Compound & Symmetry & Case & Method & Remark & Result & experimental value \\
\hline
O2 S2 Sb4 Se1 Te1 & P$\bar{1}$, No. 2 & P-1 order with 100% unlike pairs & MACE-MPA-0+D3(BJ) (machine-learned potential) & - & enthalpy of formation -0.70 eV per atom & - \\
Zn$_3$N$_2$ (zinc nitride) & I4/mmm, No. 139 & on the lattice of Mn3N2 & PBEsol & - & DOS within ~0.2 eV of E$_F$ 0.257 states/eV per atom & - \\
Hf3Ge2 & P4/mbm & at 10 GPa & HSE06 & - & volume 17.7 Å³/atom & - \\
Cu2 Fr1 In1 S2 & C2/m, No. 12 & - & PBEsol & - & enthalpy of formation -0.42 eV per atom & - \\
BiSbSe3 & P21/m & - & GW (G0W0@r2SCAN) & - & calculated lowest direct bandgap 0.906 eV & - \\
TiW2 & P63/mmc & - & PBEsol & - & DOS within ~0.4 eV of E$_F$ 0.595 states/eV per atom; Voigt–Reuss–Hill shear modulus 83.05 GPa; modulus of elasticity (Hill average) 222.2 GPa; elastic modulus C$_{11}$ 368.1 GPa; elastic modulus C$_{12}$ 166.1 GPa; elastic modulus C$_{13}$ 159.2 GPa & - \\
As1 Se5 Zr4 & C2/m, No. 12 & - & PBEsol & - & DOS within ~0.2 eV of E$_F$ 0.399 states/eV per atom; Voigt–Reuss–Hill shear modulus 41.45 GPa; modulus of elasticity (Hill average) 102.8 GPa; Poisson's ratio (Hill) 0.240; longitudinal wave speed c$_L$ in a polycrystal 4.464 km s⁻¹; aggregate shear-wave velocity V$_S$ 2.610 km s⁻¹ & - \\
Co1 Fe3 Mn2 & C2/m, No. 12 & -1.6% biaxial strain in the (001) plane & PBEsol & doubtful & maximum first-shell bond length around iron 2.475 Å; out-of-plane strain ε$_⊥$ for the (001) orientation 1.167 % & - \\
PbSnS2 & Amm2 & - & RS-DDH & - & calculated lowest direct bandgap 1.095 eV & - \\
MgWN2 & P63/mmc & - & HSE06 & - & calculated band gap 1.63 eV & - \\
Hf2 S6 Se4 Sn3 & P3m1, No. 156 & at 2 GPa & rev-vdW-DF2 & - & hole effective mass (harmonic mean over directions) 0.530 m₀ & - \\
C$_{18}$H$_{18}$Cl$_2$N$_2$O$_2$ & P$\bar{1}$, No. 2 & -2% biaxial strain in the (010) plane & r2SCAN+D3(BJ) & - & volume 9.5 Å³/atom & unstrained C18H18Cl2N2O2 (P-1): volume 10.47 Å³/atom (295 K, diffraction) \\
Al3 Pt2 & P$\bar{3}$m1, No. 164 & +1.5% shear strain between [0001] and [1-100] & CHGNet 0.3.0 (machine-learned potential) & - & elastic strain energy 0.263 meV per atom; shear stress τ 0.275 GPa & - \\
Co3 Mn5 Nb3 Zn1 & P3m1, No. 156 & - & PBEsol & - & K$_0$ 245 GPa & - \\
MgBi2O6 & C2/m & - & HSE06 & - & calculated lowest direct bandgap 1.290 eV; median optical transition energy 6.054 eV & MgBi2O6 (P42/mnm): optical gap 1.8 eV (at an unstated temperature, on a degenerate n-type polycrystal) \\
Li7 O6 Ta1 & R3, No. 146 & +1.5% shear strain between [0001] and [11-20] & PBEsol & - & calculated lowest direct bandgap 4.657 eV & - \\